formula	symmetry	case	theory	remark	E$_{form}$ [eV atom⁻¹]	lab value
Au$_{2}$Cs$_{2}$TeSe	Amm2	m/n superlattice, m = 1, n = 1	PET-OMAD-S (machine-learned potential)	-	-0.6	-
PtNiNb$_{2}$	Pmm2	m/n superlattice, m = 1, n = 1	DFT-PBEsol	-	-0.4	-
SnTe$_{2}$	P6$_{3}$mc	-	SOGGA	-	-0.1	-
Pt$_{2}$Ag$_{3}$Ti$_{3}$	R$\bar{3}$m	m/n superlattice, m = 2, n = 2	vdW-DF-cx	doubtful: it includes the strain energy of another functional's geometry	-0.3	-
YLaC$_{4}$	P4/nmm	m/n superlattice, m = 2, n = 2	r2SCAN-L	-	-0.4	-
AgCuCs$_{3}$I	Pmma	m/n superlattice, m = 2, n = 2	DFT-PBEsol	-	-0.3	-
MgNbFeCo	P4/nmm	1 + 1 superlattice	DFT-HSE06	-	0.3	-
RbCsH$_{2}$Te$_{2}$	Pm	m/n superlattice, m = 1, n = 1	SevenNet-0 (machine-learned potential)	-	-0.5	-
Ag$_{2}$Zn$_{2}$FeHf	Imm2	m/n superlattice, m = 1, n = 1	DFT-r2SCAN	-	0.1	-
CuAgAs₂S₂	P2₁/c, #14	2 + 2 superlattice	DFT (LDA)	doubtful: it includes the strain energy of another functional's geometry	-0.1	-
Cu$_{3}$MgBa$_{2}$Sb$_{4}$	P$\bar{4}$m2	-	DFT-HSE06	doubtful: it includes the strain energy of another functional's geometry	-0.7	-
MoNbCN	P$\bar{3}$m1	m/n superlattice, m = 2, n = 2	DFT-HSE06	doubtful: it includes the strain energy of another functional's geometry	-0.5	-
Co3Ru3Al5Ge	Cmm2	1 + 1 superlattice	AM05	doubtful: it includes the strain energy of another functional's geometry	-0.6	-
Zr$_{2}$TeSe	Pmc2$_{1}$	-	LAK	doubtful: it includes the strain energy of another functional's geometry	-1.0	-
ZnSr$_{3}$	P4/mmm	-	DFT (LDA)	doubtful: it includes the strain energy of another functional's geometry	0.1	-
PtAgB	P$\bar{3}$m1	m/n superlattice, m = 4, n = 4	vdW-DF3-opt1	-	0.3	-
TiCo2Si	Fm-3m	-	RPA@PBEsol	doubtful: it includes the strain energy of another functional's geometry	-0.6	formation enthalpy -245 kJ/mol (give or take 0.018, at 298 K, by direct synthesis calorimetry)
SrZrN2	R-3m	-	DFT (LDA)	doubtful: it includes the strain energy of another functional's geometry	-1.7	-
Au$_{4}$PdSr	P$\bar{6}$m2	-	DFT-HSE06	doubtful: it includes the strain energy of another functional's geometry	-0.5	-
In$_{2}$AlPBi$_{2}$	I$\bar{4}$m2	-	vdW-DF-cx	doubtful: it includes the strain energy of another functional's geometry	0.0	-
RhTi$_{2}$	C2/m	-	r2SCAN+SOC	doubtful: it includes the strain energy of another functional's geometry	-0.5	-
rhombohedral Pb₄SSeTe₂	No. 166	-	DFT-PBEsol	-	-0.4	-
Cu$_{2}$Zr$_{8}$AsP	P422	m/n superlattice, m = 1, n = 1	DFT-PBEsol	-	-0.6	-
Ir4CoPtNi2	P-4m2	2 + 2 superlattice	AM05	doubtful: it includes the strain energy of another functional's geometry	0.0	-
Ru2SiGe	R-3m	2 + 2 superlattice	DFT-r2SCAN	-	-0.4	-
InFe$_{2}$S$_{2}$	I4/mmm	-	DFT-PBEsol	-	-0.5	-
Cu$_{6}$PdLi	P4/mmm	m/n superlattice, m = 1, n = 1	DFT-HSE06	-	-0.1	-
AlB2-type MoB$_{2}$	-	-	DFT-r2SCAN	-	-0.3	formation enthalpy -96.3 kJ/mol, or -0.333 eV/atom (hexagonal, 298 K)
Ir$_{4}$CaSr$_{2}$Ba	Pm	m/n superlattice, m = 1, n = 1	DFT-PBEsol	-	-0.2	-
VIr3	Pm-3m	-	DFT-HSE06	-	-0.6	-
AuPtTaMg	P4mm	m/n superlattice, m = 1, n = 1	TPSS	-	-0.5	-
InPdNb$_{4}$	Cmmm	-	SCAN	doubtful: it includes the strain energy of another functional's geometry	-0.2	-